crystal; symmetry; method; result; measured
Ba2Cu2ZrS5 (barium copper zirconium sulfide); C2/m; HSE06 hybrid DFT; calculated smallest valence-to-conduction band separation at the same k-point 1.14 eV; -
RbTl2BSe3; P2_1/m; HSE06 hybrid DFT; "calculated smallest valence-to-conduction band separation at the same k-point 1.70 eV; calculated E_gap with SO coupling 1.48 eV"; -
CsCoTi2O6; P-31m; r2SCAN meta-GGA; calculated smallest valence-to-conduction band separation at the same k-point 2.12 eV; -
Rb2Sn2O3 (rubidium tin oxide); R-3m; HSE06 hybrid DFT; "calculated smallest valence-to-conduction band separation at the same k-point 1.79 eV; ρ 4.58 g/cm³; energy relative to competing phases -57 meV per atom"; -
RbNaSeO3; P-3m1; HSE06 hybrid DFT; calculated smallest valence-to-conduction band separation at the same k-point 5.85 eV; -
Ba2CaBr6 (barium calcium bromide); P-62m; HSE06 hybrid DFT; calculated smallest valence-to-conduction band separation at the same k-point 4.47 eV; -
Ba4PtS3 (barium platinum sulfide); P4/mmm; HSE06 hybrid DFT; calculated smallest valence-to-conduction band separation at the same k-point 1.75 eV; -
alpha-GeTe; R3m; HSE06 hybrid DFT; calculated smallest valence-to-conduction band separation at the same k-point 0.98 eV; -
SiNCl; Pmmn; HSE06 hybrid DFT; calculated smallest valence-to-conduction band separation at the same k-point 4.20 eV; -
Sb2O3 (antimony(III) oxide); Pnma; HSE06 hybrid DFT; calculated smallest valence-to-conduction band separation at the same k-point 4.03 eV; Sb2O3 (Pccn): optical gap 3.32 eV (taking the transition as direct, at an unstated temperature, by diffuse reflectance, on a powder)
CuScS2 (copper scandium sulfide); R-3m; r2SCAN meta-GGA; calculated smallest valence-to-conduction band separation at the same k-point 2.10 eV; CuScS2 (P3m1): smallest direct gap 2.3 eV (optical absorption)
Li2HgSnTe4 (lithium mercury tin telluride); I-42m; HSE06 hybrid DFT; calculated smallest valence-to-conduction band separation at the same k-point 1.27 eV; -
elpasolite Cs2KGaF6; -; HSE06 hybrid DFT; calculated smallest valence-to-conduction band separation at the same k-point 8.69 eV; -
LiRhSeS; P3m1; HSE06 hybrid DFT; calculated smallest valence-to-conduction band separation at the same k-point 1.91 eV; -
CsBaP (cesium barium phosphide); P4/nmm; HSE06 hybrid DFT; calculated smallest valence-to-conduction band separation at the same k-point 1.75 eV; -
Rb3NaV2O7 (rubidium sodium vanadium oxide); C2/m; HSE06 hybrid DFT; calculated smallest valence-to-conduction band separation at the same k-point 5.16 eV; -
HgAl2Te4 (mercury aluminum telluride); I-4; r2SCAN+rVV10; calculated smallest valence-to-conduction band separation at the same k-point 1.56 eV; -
ScI2F; Immm; HSE06 hybrid DFT; calculated smallest valence-to-conduction band separation at the same k-point 2.78 eV; -
Pb3TeI3Cl; P-3m1; HSE06 hybrid DFT; calculated smallest valence-to-conduction band separation at the same k-point 1.82 eV; -
HgGeSe3; C222; HSE06 hybrid DFT; calculated smallest valence-to-conduction band separation at the same k-point 1.42 eV; -
SrSnS2; Fd-3m; HSE06 hybrid DFT; calculated smallest valence-to-conduction band separation at the same k-point 2.33 eV; -
Cs2YInBr6 (cesium yttrium indium bromide); P2_1/c; HSE06 hybrid DFT; calculated smallest valence-to-conduction band separation at the same k-point 3.79 eV; -
Tl3SbTe3; R3m; HSE06 hybrid DFT; calculated smallest valence-to-conduction band separation at the same k-point 0.85 eV; -
RbInH4 (rubidium indium hydride); I4_1/a; HSE06 hybrid DFT; calculated smallest valence-to-conduction band separation at the same k-point 5.47 eV; -